First-principles data

Fe3Co2Rh [P-3m1] (double counting: fixed, kelvin: 600) was studied in r2SCAN+DMFT at 600 K with a fixed double counting, paramagnetic, where its gap in the paramagnetic DMFT spectral function equals 0.0 eV, its largest long-lived local moment along one axis in paramagnetic DMFT equals 2.52 Bohr magnetons and its largest single-axis instantaneous local moment from dynamical mean-field theory equals 2.76 Bohr magnetons. Hf2VMn3 [P6_3/mmc] (double counting: fixed, kelvin: 600) was studied in r2SCAN+DMFT at 600 K with a fixed double counting, where its DMFT magnetic-ion character of the band-edge states (lesser of the two edge values, 0 if there is no gap or a broad band defines it) equals 0.00 %. HfMo3O6 [P2_1/c] was studied in r2SCAN, where its volumetric mass density equals 7.72 g/cm³, its E_compound − E_competing phases equals 135 meV/atom, its E_coh per atom equals 6.30 eV/atom and its electronic DOS g(EF) equals 0.21 per eV per atom. Na4MgTi4Te9 [P3m1] was studied in r2SCAN, where its mean atomic volume equals 28 A^3/atom. Within r2SCANh, Li5GaS4 [P-42m] is found to have a formation energy of -1.3 eV/atom. Within r2SCAN+rVV10, HfGe4Bi5 [P4/mmm] is found to have a formation energy of 0.2 eV/atom. Zr4Sb2O13 [P1] was studied in HSE06, where its calculated smallest valence-to-conduction band separation at the same k-point equals 3.78 eV and its calculated fundamental gap including spin–orbit effects equals 3.78 eV. Within r2SCAN, ZnAl3O5 [P6_322] is found to have a mean atomic volume of 10 A^3/atom. MgTe [I-43m] was studied in an optimally tuned hybrid (PBE-based), where its short-range HFX fraction αSR (tuned) equals 46.3 % and its ⟨r²⟩ − ⟨r⟩² of the Wannier function used for tuning equals 2.80 Å². AsF [Cmce] was studied in r2SCAN+rVV10, where its volumetric mass density equals 4.47 g/cm³, its E_compound − E_competing phases equals 228 meV/atom and its E_coh per atom equals 3.28 eV/atom. AcSbS3 [P2_1/c] was studied in r2SCAN+rVV10, where its mean atomic volume equals 25 A^3/atom. Mn2WO7 [C2/c] was studied in r2SCAN+U+rVV10, where its highest magnetic moment on any atom equals 2.57 Bohr magnetons, its volume magnetization μ0M equals 0.00 T and its E(lowest non-FM order) − E(FM) equals -11 meV per magnetic atom. Within PBEsol+DMFT at 600 K with a fixed double counting, Ta2MoFe6 [P6_3mc] (double counting: fixed, bands: pbesol, kelvin: 600) is found to have a DMFT magnetic-ion character of the band-edge states (lesser of the two edge values, 0 if there is no gap or a broad band defines it) of 0.00 %. Sb2Te2S [R-3m] was studied in r2SCAN+rVV10, where its K0 equals 32 GPa. Within r2SCAN, VCuSi [I4/mmm] is found to have a magnetic moment per atom of 0.0 μB/atom. Within r2SCAN, Ti5Co2Pd13 [P4/mmm] is found to have a K0 of 192 GPa. TiMoBe4 [P63/mmc] was studied in PBEsol, where its volumetric mass density equals 4.77 g/cm³, its E_compound − E_competing phases equals 14 meV/atom and its electronic DOS g(EF) equals 0.50 per eV per atom. TiNbMn2Ge2 [P-62m] was studied in r2SCAN, where its highest magnetic moment on any atom equals 3.35 Bohr magnetons, its volume magnetization μ0M equals 0.71 T, its absolute spin polarisation at the Fermi level equals 30 % and its E(lowest non-FM order) − E(FM) equals 15 meV per magnetic atom. Within r2SCAN, Y2MgAl4TiO12 [Pm] is found to have a G-modulus of 114 GPa and an elastic modulus of 290 GPa. the Na2Zn2O3 (210) surface [P4_12_12] was studied in r2SCAN, where its surface energy equals 0.8 J/m2. Within r2SCAN, CrGeO3(OH) [P2_1] is found to have a mean atomic volume of 8 A^3/atom. Within r2SCAN, Sr2AuTl [Fm-3m] is found to have a G-modulus of 15 GPa and an elastic modulus of 41 GPa. the MoReOs6 (20-21) surface [P-6m2] was studied in r2SCAN, where its surface energy equals 3.6 J/m2. BaZrSe3 [Pnma] was studied in r2SCAN+rVV10, where its volumetric mass density equals 5.50 g/cm³, its E_compound − E_competing phases equals 27 meV/atom and its E_coh per atom equals 5.20 eV/atom. In2GeSe2 [P-3m1] was studied in r2SCAN+rVV10, where its formation energy equals -0.3 eV/atom. ReFe4 [Fmmm] was studied in r2SCAN, where its formation energy equals 0.0 eV/atom. Within r2SCAN, orthorhombic CuGeO3 is found to have a mean atomic volume of 12 A^3/atom. Measurements on CuGeO3 (Pmma) find a volume of 11.98 Å³/atom (diffraction). InVTe3 [P21/m] was studied in HSE06+D3, where its mean atomic volume equals 28 A^3/atom. Ta2Bi2O [P2_1] was studied in r2SCAN+rVV10, where its volumetric mass density equals 11.49 g/cm³, its E_compound − E_competing phases equals 90 meV/atom, its E_coh per atom equals 5.73 eV/atom and its electronic DOS g(EF) equals 0.46 per eV per atom. Within r2SCAN+rVV10, GeSbSe4 [C2/c] is found to have a volumetric mass density of 4.87 g/cm³, an E_compound − E_competing phases of 15 meV/atom and an E_coh per atom of 3.20 eV/atom. Within r2SCAN, ZnBeMo2N4 [P3m1] is found to have a G-modulus of 139 GPa and an elastic modulus of 356 GPa. TaRhZn [P4/mmm] was studied in r2SCAN, where its volumetric mass density equals 12.78 g/cm³, its E_compound − E_competing phases equals 36 meV/atom, its E_coh per atom equals 5.41 eV/atom and its electronic DOS g(EF) equals 0.57 per eV per atom.